First-principles data

[DFT-r2SCAN] B2 CoZr (space group Pm-3m): volume scaling exponent of the magnetic moment = 1.72, bulk modulus (K) = 133 GPa [expt.: bulk modulus 140 GPa (polycrystal, 296 K, ultrasonic)]
[DFT-r2SCAN] CoMnS4 (space group P21/c): volume scaling exponent of the magnetic moment = 3.24, bulk modulus (K) = 105 GPa
[DFT-r2SCAN] Ba4BiSn (space group I41/amd): volume scaling exponent of the magnetic moment = 0.17, bulk modulus (K) = 22.2 GPa
[DFT-r2SCAN] Co8Fe3Ga4Mn (space group R-3m): volume scaling exponent of the magnetic moment = 0.72, bulk modulus (K) = 197 GPa